{"formula": "LaSb5O12", "sg": "R-3m", "case": "+2.4% biaxial strain in the (0001) plane", "experimental value": "unstrained LaSb5O12 (R-3m): volume = 13.96 Å³/atom (293 K, diffraction)", "xc": "PW91", "volume [Å³/atom]": 15.1}
{"formula": "Fe9NiPd2", "sg": "No. 123", "xc": "MACE-MPA-0 (machine-learned potential)", "bulk modulus [GPa]": 178}
{"formula": "Ga2B2N3As", "sg": "P-6m2", "xc": "HSE06@PBE", "computed smallest direct gap [eV]": 1.008}
{"formula": "CdMnSi2O6", "sg": "C2/c", "xc": "PBE+U", "magnetic moment [μB/atom]": 0.50}
{"formula": "Cd2HgS2Se", "sg": "No. 156", "case": "+0.8% biaxial strain parallel to (0001)", "xc": "PBE+D3(BJ)", "remark": "without LO-TO splitting", "highest zone-center phonon [cm-1]": 284}
{"formula": "Ag3Al5", "sg": "P4/mmm", "xc": "DFT (LDA)", "density of states within about 0.2 eV of the Fermi level [states/eV per atom]": 0.338}
{"formula": "V2AlO4", "sg": "I41/amd", "case": "-1.5% biaxial strain in the (001) plane", "experimental value": "unstrained V2AlO4 (Fd-3m): volume = 9.82 Å³/atom (diffraction)", "xc": "DFT (PBE)", "volume [Å³/atom]": 10.0}
{"formula": "zinc silicon nitride", "sg": "No. 156", "xc": "DFT (PBE)", "elastic constant C13 [GPa]": 76.82, "elastic constant C33 [GPa]": 367.4, "elastic constant C44 [GPa]": 72.17}